Calculated properties

Q: What does Boltzmann equation in PET-MAD, on a structure that the potential relaxed and DFT didn't give for K2MgV2O7 (P-421m) (temperature: 300)?
A: The orientationally averaged κph at T = 300 K from the BTE with MLIP force constants is 1.03 W/m-K, the lattice contribution to the thermal conductivity at 300 K, maximum over all directions (Boltzmann transport, machine-learnt potential) is 1.26 W/m-K, the lattice contribution to the thermal conductivity at 300 K, minimized over direction (Boltzmann equation, ML interatomic potential) is 0.56 W/m-K, the MLIP-based Boltzmann-transport lattice thermal conductivity anisotropy (highest/lowest direction) at 300 K is 2.26, the MLIP-BTE average κ_lat at 300 K with no isotope scattering is 1.03 W/m-K and the avg. phonon linewidth/frequency (300 K, BTE, ML potential) is 7.29 %.

Q: What does Boltzmann equation in PET-OMat, on a structure that the potential relaxed and DFT didn't give for VPtO₄ (C2/m, #12) (temperature: 300) (remark: without scattering by spins)?
A: The orientationally averaged κph at T = 300 K from the BTE with MLIP force constants is 33.40 W/m-K, the lattice contribution to the thermal conductivity at 300 K, maximum over all directions (Boltzmann transport, machine-learnt potential) is 66.05 W/m-K, the lattice contribution to the thermal conductivity at 300 K, minimized over direction (Boltzmann equation, ML interatomic potential) is 10.70 W/m-K, the MLIP-based Boltzmann-transport lattice thermal conductivity anisotropy (highest/lowest direction) at 300 K is 6.17, the MLIP-BTE average κ_lat at 300 K with no isotope scattering is 33.60 W/m-K and the 300 K lattice thermal conductivity (LTC) along a from the Peierls–Boltzmann equation using a machine-learned potential is 20.73 W/m-K.

Task: estimate the Boltzmann equation in PET-MAD, on a structure that the potential relaxed and DFT didn't result for CaV2O6 (Pbcn) (temperature: 300).
Answer: orientationally averaged κph at T = 300 K from the BTE with MLIP force constants 1.52 W/m-K, lattice contribution to the thermal conductivity at 300 K, maximum over all directions (Boltzmann transport, machine-learnt potential) 2.78 W/m-K, lattice contribution to the thermal conductivity at 300 K, minimized over direction (Boltzmann equation, ML interatomic potential) 0.84 W/m-K, MLIP-based Boltzmann-transport lattice thermal conductivity anisotropy (highest/lowest direction) at 300 K 3.30, MLIP-BTE average κ_lat at 300 K with no isotope scattering 1.52 W/m-K and avg. phonon linewidth/frequency (300 K, BTE, ML potential) 6.47 %

Q: What does Boltzmann equation in PET-MAD, on a structure that the potential relaxed and DFT didn't give for SnGaNaP₂ (P6₃mc, #186) (temperature: 300)?
A: The orientationally averaged κph at T = 300 K from the BTE with MLIP force constants is 5.94 W/m-K, the lattice contribution to the thermal conductivity at 300 K, maximum over all directions (Boltzmann transport, machine-learnt potential) is 8.15 W/m-K, the lattice contribution to the thermal conductivity at 300 K, minimized over direction (Boltzmann equation, ML interatomic potential) is 1.53 W/m-K, the MLIP-based Boltzmann-transport lattice thermal conductivity anisotropy (highest/lowest direction) at 300 K is 5.32, the MLIP-BTE average κ_lat at 300 K with no isotope scattering is 6.20 W/m-K and the avg. phonon linewidth/frequency (300 K, BTE, ML potential) is 1.75 %.

Task: estimate the Boltzmann equation in PET-MAD, on a structure that the potential relaxed and DFT didn't result for Tl4Al3Si3O12Cl (P-43n) (temperature: 300).
Answer: orientationally averaged κph at T = 300 K from the BTE with MLIP force constants 1.59 W/m-K, lattice contribution to the thermal conductivity at 300 K, maximum over all directions (Boltzmann transport, machine-learnt potential) 1.59 W/m-K, lattice contribution to the thermal conductivity at 300 K, minimized over direction (Boltzmann equation, ML interatomic potential) 1.59 W/m-K, MLIP-based Boltzmann-transport lattice thermal conductivity anisotropy (highest/lowest direction) at 300 K 1.00, MLIP-BTE average κ_lat at 300 K with no isotope scattering 1.59 W/m-K and avg. phonon linewidth/frequency (300 K, BTE, ML potential) 3.23 %

Q: What does Boltzmann equation in PET-MAD, on a structure that the potential relaxed and DFT didn't give for Ca₂SnO₄ (calcium orthostannate) (Pbca, #61) (temperature: 300)?
A: The orientationally averaged κph at T = 300 K from the BTE with MLIP force constants is 6.16 W/m-K, the lattice contribution to the thermal conductivity at 300 K, maximum over all directions (Boltzmann transport, machine-learnt potential) is 6.48 W/m-K, the lattice contribution to the thermal conductivity at 300 K, minimized over direction (Boltzmann equation, ML interatomic potential) is 5.90 W/m-K, the MLIP-based Boltzmann-transport lattice thermal conductivity anisotropy (highest/lowest direction) at 300 K is 1.10, the MLIP-BTE average κ_lat at 300 K with no isotope scattering is 6.22 W/m-K and the avg. phonon linewidth/frequency (300 K, BTE, ML potential) is 1.85 %.

Q: What does Boltzmann equation in PET-MAD, on a structure that the potential relaxed and DFT didn't give for SnGa₅KP₆ (P3m1, #156) (temperature: 300)?
A: The orientationally averaged κph at T = 300 K from the BTE with MLIP force constants is 14.76 W/m-K, the lattice contribution to the thermal conductivity at 300 K, maximum over all directions (Boltzmann transport, machine-learnt potential) is 20.05 W/m-K, the lattice contribution to the thermal conductivity at 300 K, minimized over direction (Boltzmann equation, ML interatomic potential) is 4.16 W/m-K, the MLIP-based Boltzmann-transport lattice thermal conductivity anisotropy (highest/lowest direction) at 300 K is 4.82, the MLIP-BTE average κ_lat at 300 K with no isotope scattering is 15.74 W/m-K and the avg. phonon linewidth/frequency (300 K, BTE, ML potential) is 0.61 %.

Task: estimate the Boltzmann equation in PET-MAD, on a structure that the potential relaxed and DFT didn't result for AlNa₃As₂ (Ibam, #72) (temperature: 300).
Answer: orientationally averaged κph at T = 300 K from the BTE with MLIP force constants 1.19 W/m-K, lattice contribution to the thermal conductivity at 300 K, maximum over all directions (Boltzmann transport, machine-learnt potential) 1.42 W/m-K, lattice contribution to the thermal conductivity at 300 K, minimized over direction (Boltzmann equation, ML interatomic potential) 1.05 W/m-K, MLIP-based Boltzmann-transport lattice thermal conductivity anisotropy (highest/lowest direction) at 300 K 1.35, MLIP-BTE average κ_lat at 300 K with no isotope scattering 1.19 W/m-K and avg. phonon linewidth/frequency (300 K, BTE, ML potential) 6.61 %

Task: estimate the Boltzmann equation in PET-MAD, on a structure that the potential relaxed and DFT didn't result for SnGaSrH (P3m1, #156) (temperature: 300).
Answer: orientationally averaged κph at T = 300 K from the BTE with MLIP force constants 5.52 W/m-K, lattice contribution to the thermal conductivity at 300 K, maximum over all directions (Boltzmann transport, machine-learnt potential) 6.29 W/m-K, lattice contribution to the thermal conductivity at 300 K, minimized over direction (Boltzmann equation, ML interatomic potential) 3.98 W/m-K, MLIP-based Boltzmann-transport lattice thermal conductivity anisotropy (highest/lowest direction) at 300 K 1.58, MLIP-BTE average κ_lat at 300 K with no isotope scattering 5.64 W/m-K and avg. phonon linewidth/frequency (300 K, BTE, ML potential) 1.60 %

Q: What does Boltzmann equation in PET-MAD, on a structure that the potential relaxed and DFT didn't give for AlZn₂O₂N (Cmc2₁, #36) (temperature: 300, grain: 20)?
A: The orientationally averaged κph at T = 300 K from the BTE with MLIP force constants is 26.51 W/m-K, the lattice contribution to the thermal conductivity at 300 K, maximum over all directions (Boltzmann transport, machine-learnt potential) is 28.63 W/m-K, the lattice contribution to the thermal conductivity at 300 K, minimized over direction (Boltzmann equation, ML interatomic potential) is 23.12 W/m-K, the MLIP-based Boltzmann-transport lattice thermal conductivity anisotropy (highest/lowest direction) at 300 K is 1.24, the MLIP-BTE average κ_lat at 300 K with no isotope scattering is 28.15 W/m-K and the avg. phonon linewidth/frequency (300 K, BTE, ML potential) is 0.96 %.

Q: What does Boltzmann equation in PET-MAD, on a structure that the potential relaxed and DFT didn't give for Cu3TaTe3S (R3m) (temperature: 300)?
A: The orientationally averaged κph at T = 300 K from the BTE with MLIP force constants is 5.02 W/m-K, the lattice contribution to the thermal conductivity at 300 K, maximum over all directions (Boltzmann transport, machine-learnt potential) is 5.06 W/m-K, the lattice contribution to the thermal conductivity at 300 K, minimized over direction (Boltzmann equation, ML interatomic potential) is 5.00 W/m-K, the MLIP-based Boltzmann-transport lattice thermal conductivity anisotropy (highest/lowest direction) at 300 K is 1.01, the MLIP-BTE average κ_lat at 300 K with no isotope scattering is 5.10 W/m-K and the avg. phonon linewidth/frequency (300 K, BTE, ML potential) is 2.00 %.

Q: What does Boltzmann equation in PET-MAD, on a structure that the potential relaxed and DFT didn't give for ZnLaAsO (P4/nmm, #129) (temperature: 300)?
A: The orientationally averaged κph at T = 300 K from the BTE with MLIP force constants is 5.85 W/m-K, the lattice contribution to the thermal conductivity at 300 K, maximum over all directions (Boltzmann transport, machine-learnt potential) is 7.55 W/m-K, the lattice contribution to the thermal conductivity at 300 K, minimized over direction (Boltzmann equation, ML interatomic potential) is 2.46 W/m-K, the MLIP-based Boltzmann-transport lattice thermal conductivity anisotropy (highest/lowest direction) at 300 K is 3.06, the MLIP-BTE average κ_lat at 300 K with no isotope scattering is 5.89 W/m-K and the avg. phonon linewidth/frequency (300 K, BTE, ML potential) is 2.15 %.

Task: estimate the Boltzmann equation in PET-MAD, on a structure that the potential relaxed and DFT didn't result for Ag₃LiSi₂O₆ (Pca2₁, #29) (temperature: 300).
Answer: orientationally averaged κph at T = 300 K from the BTE with MLIP force constants 1.03 W/m-K, lattice contribution to the thermal conductivity at 300 K, maximum over all directions (Boltzmann transport, machine-learnt potential) 1.35 W/m-K, lattice contribution to the thermal conductivity at 300 K, minimized over direction (Boltzmann equation, ML interatomic potential) 0.76 W/m-K, MLIP-based Boltzmann-transport lattice thermal conductivity anisotropy (highest/lowest direction) at 300 K 1.78, MLIP-BTE average κ_lat at 300 K with no isotope scattering 1.04 W/m-K and avg. phonon linewidth/frequency (300 K, BTE, ML potential) 5.09 %

Q: What does Boltzmann equation in PET-MAD, on a structure that the potential relaxed and DFT didn't give for Cs2RbTlCu4Ge4Se12 (P4cc) (temperature: 300)?
A: The orientationally averaged κph at T = 300 K from the BTE with MLIP force constants is 0.37 W/m-K, the lattice contribution to the thermal conductivity at 300 K, maximum over all directions (Boltzmann transport, machine-learnt potential) is 0.64 W/m-K, the lattice contribution to the thermal conductivity at 300 K, minimized over direction (Boltzmann equation, ML interatomic potential) is 0.23 W/m-K, the MLIP-based Boltzmann-transport lattice thermal conductivity anisotropy (highest/lowest direction) at 300 K is 2.76, the MLIP-BTE average κ_lat at 300 K with no isotope scattering is 0.37 W/m-K and the avg. phonon linewidth/frequency (300 K, BTE, ML potential) is 5.81 %.

Q: What does Boltzmann equation in PET-MAD, on a structure that the potential relaxed and DFT didn't give for BeZn2GeP2Se2 (Pmc21) (temperature: 300)?
A: The orientationally averaged κph at T = 300 K from the BTE with MLIP force constants is 21.57 W/m-K, the lattice contribution to the thermal conductivity at 300 K, maximum over all directions (Boltzmann transport, machine-learnt potential) is 24.99 W/m-K, the lattice contribution to the thermal conductivity at 300 K, minimized over direction (Boltzmann equation, ML interatomic potential) is 16.93 W/m-K, the MLIP-based Boltzmann-transport lattice thermal conductivity anisotropy (highest/lowest direction) at 300 K is 1.48, the MLIP-BTE average κ_lat at 300 K with no isotope scattering is 23.36 W/m-K and the avg. phonon linewidth/frequency (300 K, BTE, ML potential) is 0.69 %.

Q: What does Boltzmann equation in PET-MAD, on a structure that the potential relaxed and DFT didn't give for Be₄SiAs₂Se₃ (I4̄m2, #119) (temperature: 300)?
A: The orientationally averaged κph at T = 300 K from the BTE with MLIP force constants is 73.08 W/m-K, the lattice contribution to the thermal conductivity at 300 K, maximum over all directions (Boltzmann transport, machine-learnt potential) is 84.00 W/m-K, the lattice contribution to the thermal conductivity at 300 K, minimized over direction (Boltzmann equation, ML interatomic potential) is 51.24 W/m-K, the MLIP-based Boltzmann-transport lattice thermal conductivity anisotropy (highest/lowest direction) at 300 K is 1.64, the MLIP-BTE average κ_lat at 300 K with no isotope scattering is 110.99 W/m-K and the avg. phonon linewidth/frequency (300 K, BTE, ML potential) is 0.24 %.

Q: What does Boltzmann equation in PET-MAD, on a structure that the potential relaxed and DFT didn't give for CaHgO2 (R-3m) (temperature: 300)?
A: The orientationally averaged κph at T = 300 K from the BTE with MLIP force constants is 13.35 W/m-K, the lattice contribution to the thermal conductivity at 300 K, maximum over all directions (Boltzmann transport, machine-learnt potential) is 16.47 W/m-K, the lattice contribution to the thermal conductivity at 300 K, minimized over direction (Boltzmann equation, ML interatomic potential) is 11.79 W/m-K, the MLIP-based Boltzmann-transport lattice thermal conductivity anisotropy (highest/lowest direction) at 300 K is 1.40, the MLIP-BTE average κ_lat at 300 K with no isotope scattering is 13.56 W/m-K and the avg. phonon linewidth/frequency (300 K, BTE, ML potential) is 2.26 %.

Q: What does Boltzmann equation in PET-MAD, on a structure that the potential relaxed and DFT didn't give for NiK₂O₂ (Immm, #71) (temperature: 300)?
A: The orientationally averaged κph at T = 300 K from the BTE with MLIP force constants is 6.58 W/m-K, the lattice contribution to the thermal conductivity at 300 K, maximum over all directions (Boltzmann transport, machine-learnt potential) is 15.02 W/m-K, the lattice contribution to the thermal conductivity at 300 K, minimized over direction (Boltzmann equation, ML interatomic potential) is 1.73 W/m-K, the MLIP-based Boltzmann-transport lattice thermal conductivity anisotropy (highest/lowest direction) at 300 K is 8.67, the MLIP-BTE average κ_lat at 300 K with no isotope scattering is 6.68 W/m-K and the avg. phonon linewidth/frequency (300 K, BTE, ML potential) is 2.86 %.

Task: estimate the Boltzmann equation in PET-OMat, on a structure that the potential relaxed and DFT didn't result for VMg₄O₅ (P3̄m1, #164) (temperature: 300).
Answer: orientationally averaged κph at T = 300 K from the BTE with MLIP force constants 18.17 W/m-K, lattice contribution to the thermal conductivity at 300 K, maximum over all directions (Boltzmann transport, machine-learnt potential) 20.45 W/m-K, lattice contribution to the thermal conductivity at 300 K, minimized over direction (Boltzmann equation, ML interatomic potential) 13.61 W/m-K, MLIP-based Boltzmann-transport lattice thermal conductivity anisotropy (highest/lowest direction) at 300 K 1.50, MLIP-BTE average κ_lat at 300 K with no isotope scattering 19.26 W/m-K and avg. phonon linewidth/frequency (300 K, BTE, ML potential) 1.15 %

Q: What does Boltzmann equation in PET-MAD, on a structure that the potential relaxed and DFT didn't give for Ni₂HgAg₂O₆ (C2/m, #12) (temperature: 300)?
A: The orientationally averaged κph at T = 300 K from the BTE with MLIP force constants is 13.11 W/m-K, the lattice contribution to the thermal conductivity at 300 K, maximum over all directions (Boltzmann transport, machine-learnt potential) is 17.83 W/m-K, the lattice contribution to the thermal conductivity at 300 K, minimized over direction (Boltzmann equation, ML interatomic potential) is 9.24 W/m-K, the MLIP-based Boltzmann-transport lattice thermal conductivity anisotropy (highest/lowest direction) at 300 K is 1.93, the MLIP-BTE average κ_lat at 300 K with no isotope scattering is 13.33 W/m-K and the avg. phonon linewidth/frequency (300 K, BTE, ML potential) is 1.13 %.

Task: estimate the Boltzmann equation in PET-MAD, on a structure that the potential relaxed and DFT didn't result for Ga₂ScO₄ (C2/m, #12) (temperature: 300).
Answer: orientationally averaged κph at T = 300 K from the BTE with MLIP force constants 16.78 W/m-K, lattice contribution to the thermal conductivity at 300 K, maximum over all directions (Boltzmann transport, machine-learnt potential) 31.14 W/m-K, lattice contribution to the thermal conductivity at 300 K, minimized over direction (Boltzmann equation, ML interatomic potential) 8.30 W/m-K, MLIP-based Boltzmann-transport lattice thermal conductivity anisotropy (highest/lowest direction) at 300 K 3.75, MLIP-BTE average κ_lat at 300 K with no isotope scattering 16.96 W/m-K and avg. phonon linewidth/frequency (300 K, BTE, ML potential) 1.16 %

Task: estimate the Boltzmann equation in PET-MAD, on a structure that the potential relaxed and DFT didn't result for BeAl2GeN4 (I-42m) (temperature: 300).
Answer: orientationally averaged κph at T = 300 K from the BTE with MLIP force constants 89.43 W/m-K, lattice contribution to the thermal conductivity at 300 K, maximum over all directions (Boltzmann transport, machine-learnt potential) 91.84 W/m-K, lattice contribution to the thermal conductivity at 300 K, minimized over direction (Boltzmann equation, ML interatomic potential) 84.59 W/m-K, MLIP-based Boltzmann-transport lattice thermal conductivity anisotropy (highest/lowest direction) at 300 K 1.09, MLIP-BTE average κ_lat at 300 K with no isotope scattering 98.87 W/m-K and avg. phonon linewidth/frequency (300 K, BTE, ML potential) 0.24 %

In the lab, AlN (hexagonal, P63mc) shows a thermal conductivity of 285 W/(m K).
Q: What does Boltzmann equation in PET-MAD, on a structure that the potential relaxed and DFT didn't give for cubic aluminum nitride (F4̄3m, #216) (temperature: 300, grain: 20)?
A: The orientationally averaged κph at T = 300 K from the BTE with MLIP force constants is 291.24 W/m-K, the lattice contribution to the thermal conductivity at 300 K, maximum over all directions (Boltzmann transport, machine-learnt potential) is 291.24 W/m-K, the lattice contribution to the thermal conductivity at 300 K, minimized over direction (Boltzmann equation, ML interatomic potential) is 291.24 W/m-K, the MLIP-based Boltzmann-transport lattice thermal conductivity anisotropy (highest/lowest direction) at 300 K is 1.00, the MLIP-BTE average κ_lat at 300 K with no isotope scattering is 291.55 W/m-K and the avg. phonon linewidth/frequency (300 K, BTE, ML potential) is 0.18 %.

Task: estimate the Boltzmann equation in PET-MAD, on a structure that the potential relaxed and DFT didn't result for Pt₂Y₂O₅ (P4₂/m, #84) (temperature: 300, grain: 50).
Answer: orientationally averaged κph at T = 300 K from the BTE with MLIP force constants 5.93 W/m-K, lattice contribution to the thermal conductivity at 300 K, maximum over all directions (Boltzmann transport, machine-learnt potential) 7.56 W/m-K, lattice contribution to the thermal conductivity at 300 K, minimized over direction (Boltzmann equation, ML interatomic potential) 5.11 W/m-K, MLIP-based Boltzmann-transport lattice thermal conductivity anisotropy (highest/lowest direction) at 300 K 1.48, MLIP-BTE average κ_lat at 300 K with no isotope scattering 5.94 W/m-K and avg. phonon linewidth/frequency (300 K, BTE, ML potential) 1.82 %

Q: What does Boltzmann equation in PET-MAD, on a structure that the potential relaxed and DFT didn't give for AuAlTe2 (Ibam) (temperature: 300)?
A: The orientationally averaged κph at T = 300 K from the BTE with MLIP force constants is 1.18 W/m-K, the lattice contribution to the thermal conductivity at 300 K, maximum over all directions (Boltzmann transport, machine-learnt potential) is 1.80 W/m-K, the lattice contribution to the thermal conductivity at 300 K, minimized over direction (Boltzmann equation, ML interatomic potential) is 0.34 W/m-K, the MLIP-based Boltzmann-transport lattice thermal conductivity anisotropy (highest/lowest direction) at 300 K is 5.28, the MLIP-BTE average κ_lat at 300 K with no isotope scattering is 1.19 W/m-K and the avg. phonon linewidth/frequency (300 K, BTE, ML potential) is 6.24 %.

Q: What does Boltzmann equation in PET-MAD, on a structure that the potential relaxed and DFT didn't give for Hf₂PbBaB₄O₁₂ (P1̄, #2) (temperature: 300)?
A: The orientationally averaged κph at T = 300 K from the BTE with MLIP force constants is 1.30 W/m-K, the lattice contribution to the thermal conductivity at 300 K, maximum over all directions (Boltzmann transport, machine-learnt potential) is 1.61 W/m-K, the lattice contribution to the thermal conductivity at 300 K, minimized over direction (Boltzmann equation, ML interatomic potential) is 0.84 W/m-K, the MLIP-based Boltzmann-transport lattice thermal conductivity anisotropy (highest/lowest direction) at 300 K is 1.91, the MLIP-BTE average κ_lat at 300 K with no isotope scattering is 1.31 W/m-K and the avg. phonon linewidth/frequency (300 K, BTE, ML potential) is 5.42 %.

Experimentally, CuInSe2 (I-42d) has a thermal conductivity of 3.7 W/(m K) (chalcopyrite, 300 K).
Q: What does Boltzmann equation in PET-MAD, on a structure that the potential relaxed and DFT didn't give for CuInSe₂ (copper indium diselenide) (I4̄2d, #122) (temperature: 300)?
A: The orientationally averaged κph at T = 300 K from the BTE with MLIP force constants is 5.97 W/m-K, the lattice contribution to the thermal conductivity at 300 K, maximum over all directions (Boltzmann transport, machine-learnt potential) is 6.08 W/m-K, the lattice contribution to the thermal conductivity at 300 K, minimized over direction (Boltzmann equation, ML interatomic potential) is 5.76 W/m-K, the MLIP-based Boltzmann-transport lattice thermal conductivity anisotropy (highest/lowest direction) at 300 K is 1.05, the MLIP-BTE average κ_lat at 300 K with no isotope scattering is 6.00 W/m-K and the avg. phonon linewidth/frequency (300 K, BTE, ML potential) is 4.60 %.

Task: estimate the Boltzmann equation in PET-OMat, on a structure that the potential relaxed and DFT didn't result for Ni₂V₂O₇ (nickel pyrovanadate) (P2₁/c, #14) (temperature: 300).
Answer: orientationally averaged κph at T = 300 K from the BTE with MLIP force constants 5.83 W/m-K, lattice contribution to the thermal conductivity at 300 K, maximum over all directions (Boltzmann transport, machine-learnt potential) 6.34 W/m-K, lattice contribution to the thermal conductivity at 300 K, minimized over direction (Boltzmann equation, ML interatomic potential) 5.14 W/m-K, MLIP-based Boltzmann-transport lattice thermal conductivity anisotropy (highest/lowest direction) at 300 K 1.23, MLIP-BTE average κ_lat at 300 K with no isotope scattering 5.86 W/m-K and avg. phonon linewidth/frequency (300 K, BTE, ML potential) 1.83 %

Experimentally, LaAlO3 (R-3c) has a thermal conductivity of 11.5 W/(m K) (295 K, dc heated bar).
Q: What does Boltzmann equation in PET-MAD, on a structure that the potential relaxed and DFT didn't give for rhombohedral lanthanum aluminate (R3̄c, #167) (temperature: 300)?
A: The orientationally averaged κph at T = 300 K from the BTE with MLIP force constants is 11.84 W/m-K, the lattice contribution to the thermal conductivity at 300 K, maximum over all directions (Boltzmann transport, machine-learnt potential) is 12.98 W/m-K, the lattice contribution to the thermal conductivity at 300 K, minimized over direction (Boltzmann equation, ML interatomic potential) is 11.27 W/m-K, the MLIP-based Boltzmann-transport lattice thermal conductivity anisotropy (highest/lowest direction) at 300 K is 1.15, the MLIP-BTE average κ_lat at 300 K with no isotope scattering is 11.85 W/m-K and the avg. phonon linewidth/frequency (300 K, BTE, ML potential) is 2.06 %.

Task: estimate the Boltzmann equation in PET-MAD, on a structure that the potential relaxed and DFT didn't result for MgTa₂O₆ (magnesium tantalate) (P4₂/mnm, #136) (temperature: 300).
Answer: orientationally averaged κph at T = 300 K from the BTE with MLIP force constants 3.74 W/m-K, lattice contribution to the thermal conductivity at 300 K, maximum over all directions (Boltzmann transport, machine-learnt potential) 3.81 W/m-K, lattice contribution to the thermal conductivity at 300 K, minimized over direction (Boltzmann equation, ML interatomic potential) 3.70 W/m-K, MLIP-based Boltzmann-transport lattice thermal conductivity anisotropy (highest/lowest direction) at 300 K 1.03, MLIP-BTE average κ_lat at 300 K with no isotope scattering 3.75 W/m-K and avg. phonon linewidth/frequency (300 K, BTE, ML potential) 5.27 %

Q: What does Boltzmann equation in PET-MAD, on a structure that the potential relaxed and DFT didn't give for HgAl2SiSb4 (I-42m) (temperature: 300)?
A: The orientationally averaged κph at T = 300 K from the BTE with MLIP force constants is 6.13 W/m-K, the lattice contribution to the thermal conductivity at 300 K, maximum over all directions (Boltzmann transport, machine-learnt potential) is 6.48 W/m-K, the lattice contribution to the thermal conductivity at 300 K, minimized over direction (Boltzmann equation, ML interatomic potential) is 5.43 W/m-K, the MLIP-based Boltzmann-transport lattice thermal conductivity anisotropy (highest/lowest direction) at 300 K is 1.19, the MLIP-BTE average κ_lat at 300 K with no isotope scattering is 6.19 W/m-K and the avg. phonon linewidth/frequency (300 K, BTE, ML potential) is 0.61 %.

Task: estimate the Boltzmann equation in PET-MAD, on a structure that the potential relaxed and DFT didn't result for BiCuLi₂ (F4̄3m, #216) (temperature: 300).
Answer: orientationally averaged κph at T = 300 K from the BTE with MLIP force constants 2.48 W/m-K, lattice contribution to the thermal conductivity at 300 K, maximum over all directions (Boltzmann transport, machine-learnt potential) 2.48 W/m-K, lattice contribution to the thermal conductivity at 300 K, minimized over direction (Boltzmann equation, ML interatomic potential) 2.48 W/m-K, MLIP-based Boltzmann-transport lattice thermal conductivity anisotropy (highest/lowest direction) at 300 K 1.00, MLIP-BTE average κ_lat at 300 K with no isotope scattering 2.50 W/m-K and avg. phonon linewidth/frequency (300 K, BTE, ML potential) 6.63 %